With PET-OMat-S (machine-learned potential), we obtain for ZrCo2 [Fd-3m] a volume of 13.7 Å³ per atom. In the lab, ZrCo2 (Fd-3m) shows a volume of 13.89 Å³/atom (diffraction). With r²SCAN, we obtain for Sr2InVS6 [Pmm2] a volume of 24.8 Å³ per atom. With PBEsol, we obtain for InAlAsSb [R3m] a volume of 28.7 Å³ per atom. With SevenNet-l3i5 (machine-learned potential), we obtain for BaSrRu2O6 [Amm2] (+0.8% uniaxial strain along [100]) a volume of 13.2 Å³ per atom. Calculations on BaAl2HfO6 [R32] with SevenNet-l3i5 (machine-learned potential) yield a volume of 11.1 Å³ per atom. Calculations on ordered Al0.25Ga0.75P [P-43m] (+1.2% biaxial strain in the (001) plane) with PBE yield a volume of 21.5 Å³ per atom. Calculations on Hg4Zn4S3Te5 [P3m1] with PBEsol yield a volume of 27.7 Å³ per atom. With PBEsol, we obtain for Ag2PdSn [Pm] a volume of 17.3 Å³ per atom. Calculations on ordered Mg0.5Zn0.5O [P3m1] (+3% biaxial strain in the (0001) plane) with PBEsol yield a volume of 12.0 Å³ per atom. With PBE+U, we obtain for NbVS5 [Pmn21] a volume of 29.1 Å³ per atom. With SevenNet-l3i5 (machine-learned potential), we obtain for Hf2CN [P2/m] a volume of 12.1 Å³ per atom. With r²SCAN, we obtain for Au4SnSb [R3] (at 6 GPa) a volume of 19.7 Å³ per atom. Calculations on Bi4AsO4Br [C2/m] (-2% biaxial strain in the (001) plane) with SevenNet-l3i5 (machine-learned potential) yield a volume of 19.8 Å³ per atom. Calculations on BaSrTi2O6 [P4/mmm] with CHGNet 0.3.0+D3(BJ) (machine-learned potential) yield a volume of 12.4 Å³ per atom. Calculations on YAl2Si2 [P-3m1] with SevenNet-l3i5 (machine-learned potential) yield a volume of 20.2 Å³ per atom. Experimentally, YAl2Si2 (P-3m1) has a volume of 20.06 Å³/atom (diffraction). Calculations on Zr3S4 [Cmmm] with LDA yield a volume of 18.4 Å³ per atom. With PBEsol, we obtain for Pd6GeSi2 [P-6] (at 9 GPa) a volume of 13.6 Å³ per atom. Calculations on TaNb2C3 [Amm2] with r²SCAN yield a volume of 11.6 Å³ per atom. With PET-OMAD-S (machine-learned potential), we obtain for NiSi [Pmmn] a volume of 11.3 Å³ per atom. Experimentally, NiSi (Pnma) has a volume of 12.10 Å³/atom (diffraction). Calculations on MoSSe [P-6m2] (+3% uniaxial strain along [11-20]) with GFN1-xTB (tight binding) (remark: doubtful: it relaxed to a cell whose proportions differ from the given one's by over 8%) yield a volume of 19.3 Å³ per atom. Calculations on GeSn2C3 [P3m1] (at 4 GPa) with LDA yield a volume of 13.8 Å³ per atom. Calculations on Bi2CoFeO6 [R3] with PBEsol yield a volume of 11.4 Å³ per atom. Calculations on Mn2NiS2Se [P3m1] (-1% biaxial strain in the (11-20) plane) with PBEsol (remark: doubtful) yield a volume of 14.9 Å³ per atom. Calculations on AgNO3 [R-3c] with MACE-MPA-0 (machine-learned potential) (remark: doubtful: it relaxed to a cell whose proportions differ from the given one's by over 8%) yield a volume of 14.4 Å³ per atom. As measured, AgNO3 (Pbca) has a volume of 12.97 Å³/atom (diffraction).